Calculations on PdNi3 [Fm-3m] (external pressure of 6 GPa) with GGA-PBEsol yield a unit cell dimension a of 5.665 angstrom, a calculated density of 10.32 g/cm3, an average nearest-neighbor distance ⟨dNN⟩ of 2.453 angstrom, a shortest Ni nearest-neighbour distance of 2.453 angstrom, a maximum distance from Ni to its first-shell neighbors of 2.453 angstrom and a ΔV/V0 of -2.713 %.
With GGA-PBE, we obtain for DyNi4P12 [Im-3] a unit cell dimension a of 7.902 angstrom.
With PBE+D3(BJ), we obtain for WSnS3Se [P3m1] (biaxial ε∥ = -2%, (0001) plane) a unit cell dimension a of 3.288 angstrom, a length of lattice vector c of 12.71 angstrom, a calculated density of 6.663 g/cm3, an average nearest-neighbor distance ⟨dNN⟩ of 2.525 angstrom, a shortest W nearest-neighbour distance of 2.437 angstrom and a maximum distance from W to its first-shell neighbors of 2.438 angstrom.
With r²SCAN, we obtain for beta-sodium hydrogen sulfate a unit cell dimension a of 5.084 angstrom, a lattice parameter b of 7.506 angstrom, a length of lattice vector c of 9.210 angstrom, a calculated density of 2.459 g/cm3, an average nearest-neighbor distance ⟨dNN⟩ of 1.449 angstrom and a β angle of the conventional unit cell of 112.7 deg. Experiment gives it a = 5.147 Å (diffraction, on the paper's own axes). Experiment gives NaHSO4 (triclinic, P-1) a density of 2435 kg/m³ (293 K).
Calculations on Mn2STe [R3m] with GGA-PBE yield a unit cell dimension a of 4.170 angstrom, a length of lattice vector c of 21.08 angstrom, a calculated density of 4.229 g/cm3, an average nearest-neighbor distance ⟨dNN⟩ of 2.496 angstrom, a shortest S nearest-neighbour distance of 2.400 angstrom and a maximum distance from S to its first-shell neighbors of 2.488 angstrom.
With GGA-PBEsol, we obtain for CuGaW2O8 [P2] (biaxial ε∥ = +0.75%, (100) plane) a unit cell dimension a of 4.567 angstrom, a lattice parameter b of 5.678 angstrom, a length of lattice vector c of 4.975 angstrom, a calculated density of 8.095 g/cm3, an average nearest-neighbor distance ⟨dNN⟩ of 1.894 angstrom and a shortest Cu nearest-neighbour distance of 2.055 angstrom.
With GGA-PBE, we obtain for Tl2201 [I4/mmm] (uniaxial [110] strain of +3%) a unit cell dimension a of 3.951 angstrom, a length of lattice vector c of 23.61 angstrom, a calculated density of 7.602 g/cm3, an average nearest-neighbor distance ⟨dNN⟩ of 2.144 angstrom, a shortest Cu nearest-neighbour distance of 1.976 angstrom and a maximum distance from Cu to its first-shell neighbors of 1.976 angstrom. Experiment gives unstrained Tl2Ba2CuO6 (I4/mmm) a density of 8.06 g/cm³. Experiment gives unstrained Tl2Ba2CuO6 (tetragonal Tl-2201, I4/mmm) a = 3.857, c = 23.229 Å (single crystal, annealed in N2, quenched from 873 K, Tc 85 K, slightly oxygen deficient, single-crystal X-ray diffraction).
Calculations on Li2BiSbS4 [Pmma] (external pressure of 1 GPa) with r²SCAN yield a unit cell dimension a of 5.525 angstrom, a lattice parameter b of 5.332 angstrom, a length of lattice vector c of 11.08 angstrom, a calculated density of 4.813 g/cm3, an average nearest-neighbor distance ⟨dNN⟩ of 2.666 angstrom and a shortest S nearest-neighbour distance of 2.666 angstrom.
Calculations on tetragonal tungsten(VI) oxide [P4/nmm] (biaxial ε∥ = -3%, (110) plane) with GGA-PBE yield a unit cell dimension a of 5.299 angstrom, a length of lattice vector c of 3.864 angstrom, a calculated density of 7.100 g/cm3, an average nearest-neighbor distance ⟨dNN⟩ of 1.829 angstrom, a shortest O nearest-neighbour distance of 1.769 angstrom and a maximum distance from O to its first-shell neighbors of 1.922 angstrom. In experiments on unstrained WO3 (P21/c), the density is 7.16 g/cm³ (crystalline, approximate). In experiments on unstrained WO3 (α (tetragonal), P4/nmm), a = 5.25, c = 3.915 Å (phase stable 720 to 900 C).
With GGA-PBEsol, we obtain for B4 magnesia a unit cell dimension a of 3.301 angstrom, a length of lattice vector c of 5.014 angstrom, a calculated density of 2.829 g/cm3, an average nearest-neighbor distance ⟨dNN⟩ of 1.974 angstrom, a shortest O nearest-neighbour distance of 1.974 angstrom and a maximum distance from O to its first-shell neighbors of 1.992 angstrom. In experiments on MgO (magnesia, Fm-3m), the density is 3.58 g/cm³.
With GGA-PBEsol, we obtain for hafnia [P42/nmc] (biaxial ε∥ = +3%, (001) plane) a unit cell dimension a of 3.659 angstrom, a length of lattice vector c of 5.078 angstrom, a calculated density of 10.28 g/cm3, an average nearest-neighbor distance ⟨dNN⟩ of 2.086 angstrom, a shortest O nearest-neighbour distance of 2.086 angstrom and a maximum distance from O to its first-shell neighbors of 2.086 angstrom. In experiments on unstrained HfO2 (tetragonal, P42/nmc), the density is 10010 kg/m³.
With GGA-PBEsol, we obtain for 3C-aluminum nitride (biaxial ε∥ = +1%, (111) plane) a unit cell dimension a of 4.401 angstrom, a calculated density of 3.193 g/cm3, an average nearest-neighbor distance ⟨dNN⟩ of 1.898 angstrom, a shortest N nearest-neighbour distance of 1.898 angstrom, a maximum distance from N to its first-shell neighbors of 1.909 angstrom and a strain perpendicular to the (111) plane of -0.365 %. Experiment gives unstrained AlN (P63mc) a density of 3.24 g/cm³. Experiment gives unstrained AlN (zincblende, F-43m) a = 4.38 Å.
Calculations on ScInO3 [R3c] with GGA-PBE yield a unit cell dimension a of 5.459 angstrom, a length of lattice vector c of 14.62 angstrom, a calculated density of 5.488 g/cm3, an average nearest-neighbor distance ⟨dNN⟩ of 2.091 angstrom, a shortest Sc nearest-neighbour distance of 2.076 angstrom and a maximum distance from Sc to its first-shell neighbors of 2.220 angstrom.
Calculations on MgNiZn8O10 [Cm] with PBE+U yield a unit cell dimension a of 5.702 angstrom, a lattice parameter b of 3.279 angstrom, a length of lattice vector c of 26.43 angstrom and a β angle of the conventional unit cell of 90.70 deg.
With GGA-PBEsol, we obtain for TiGaSb [Fdd2] (biaxial ε∥ = +0.8%, (010) plane) a unit cell dimension a of 5.298 angstrom, a lattice parameter b of 9.171 angstrom, a length of lattice vector c of 8.972 angstrom, a calculated density of 7.294 g/cm3, an average nearest-neighbor distance ⟨dNN⟩ of 2.729 angstrom and a shortest Ti nearest-neighbour distance of 2.717 angstrom.
With GGA-PBEsol, we obtain for FeZn3C4 [Immm] (at 12 GPa) a unit cell dimension a of 3.360 angstrom, a lattice parameter b of 4.220 angstrom, a length of lattice vector c of 10.37 angstrom, a calculated density of 6.777 g/cm3, an average nearest-neighbor distance ⟨dNN⟩ of 1.738 angstrom and a shortest Zn nearest-neighbour distance of 2.132 angstrom.